Calculated properties

Formula; Symmetry; Case; observed; Theory; Remark; Result
Mg5Co9P7; P-6, No. 174; +1% uniaxial strain along [0001]; -; GGA-PBE; -; "D(E) averaged from about 0.4 eV below to about 0.4 eV above EF 0.682 states/eV per atom; energy relative to the unstrained structure 0.738 meV atom⁻¹; σ (uniaxial, tension positive) 1.326 GPa"
K2TaNbO6; P4/mmm; +5.4% shear strain between [001] and [100]; unstrained KTa0.5Nb0.5O3 (alloy): band gap 3.6 eV; PBEsol0; -; computed band gap 3.52 eV
CuMnSb; F-43m; -; -; GGA-PBE; not the ground state; cell volume per atom 18.8 Å^3/atom
BN; -; sheet, +1.5% biaxial strain in its plane; -; HSE06@PBE; -; computed direct band gap 6.011 eV
Ag2In2SeTe3; Pm, No. 6; Pm order with 58% unlike pairs; -; PET-MAD-S 1.6 (machine-learned potential); -; "polycrystalline shear modulus in the Voigt-Reuss-Hill approximation 11.29 GPa; modulus of elasticity (Hill average) 31.00 GPa; highest zone-center phonon frequency of the computed cell 226.2 1/cm; ΔE relative to the C2 configuration 33.71 meV atom⁻¹"
monoclinic HfO2; P2_1/c, No. 14; -0.75% biaxial strain in the (001) plane; -; GGA-PBEsol; -; "maximum first-shell Hf–neighbour separation r_max 2.224 Å; lattice strain Δd/d0 of the (001) planes 0.717 %"
Pt8GeSi7; Cm, No. 8; -; -; RPBE; -; D(E) averaged from about 0.4 eV below to about 0.4 eV above EF 0.254 states/eV per atom
LaYO3; P3m1; at 10 GPa; -; GW (G₀W₀@PBE); -; computed band gap 5.86 eV
spinel CdCr2S4; Fd-3m; +2.25% biaxial strain in the (001) plane; unstrained CdCr2S4 (spinel, Fd-3m): saturation moment per atom 0.843 μB; PBE0; -; magnetization M 0.86 Bohr magnetons per atom
β-MgCl2; P-3m1, No. 164; +1.5% biaxial strain in the (0001) plane; -; GGA-PBEsol; -; mh* (harmonic average over directions) 1.274 mₑ
AlB2N3; Cm; -2.4% biaxial strain in the (001) plane; -; MS2; -; average electron effective mass 0.88 mₑ
HfZr2N3; I4/mmm; -1.6% uniaxial strain along [001]; -; GGA-PBEsol; -; "D(E) averaged from about 0.2 eV below to about 0.2 eV above EF 0.302 states/eV per atom; energy relative to the unstrained structure 5.693 meV atom⁻¹; σ (uniaxial, tension positive) -9.700 GPa"
Sn3GeO4; Cm; at 2 GPa; -; rVV10; -; "unit-cell edge length a 4.969 Å; cell parameter along the c axis 11.53 Å; crystallographic density Dx 6.112 g/cm^3; ⟨dNN⟩ 2.096 Å; maximum first-shell Ge–neighbour separation r_max 1.973 Å; relative volume change -6.324 %"
CdHgI4; P-4m2, No. 115; -; -; PBE+D3(BJ); -; "c13 10.63 GPa; c33 15.16 GPa; c44 6.90 GPa; Poisson's ratio (Voigt–Reuss–Hill average) 0.322"
PtS2; -; 2D slab, +2.4% biaxial strain in its plane; -; rSCAN; -; computed band gap 1.83 eV
WMo2; P-3m1; on the lattice of NbMo2; -; r2SCAN meta-GGA; doubtful; mean Fermi speed 7.755 10⁵ m/s
MgZn3Te4; P6_3mc, No. 186; -; -; GGA-PBE; doubtful: it includes the strain energy of another functional's geometry; ΔHf -0.54 eV atom⁻¹
GaAl2As3; P3m1; -; -; SevenNet-0+D3(BJ) (machine-learned potential); -; cell volume per atom 22.8 Å^3/atom
NbO; Pm-3m, No. 221; +2% biaxial strain in the (001) plane, other dimensions held; unstrained NbO (Pm-3m): band gap 0 eV (a metal, no gap); GGA-PBEsol; -; computed band gap 0.00 eV
SiGe3O8; C2, No. 5; +2% uniaxial strain along [010]; -; HSE06 hybrid DFT; -; computed band gap 5.78 eV
Nb2W3C2N3; P-6m2, No. 187; +2% biaxial strain in the (0001) plane; -; RPBE; -; D(E) averaged from about 0.2 eV below to about 0.2 eV above EF 0.268 states/eV per atom
β-H2NiO2; -; -; optical gap 3.7 eV (approximate, p-type, discharged electrode material, optical absorption); HSE06 hybrid DFT; -; computed band gap 4.64 eV
Ba2BiTaO6; Fm-3m, No. 225; -; Ba2BiTaO6 (R-3): band gap 3.2 eV (film, 40 nm, optical absorption); GGA-PBE; -; computed band gap 2.53 eV
Hf2Zr3C5; R-3m; -; -; GGA-PBE; -; ΔHf -0.96 eV atom⁻¹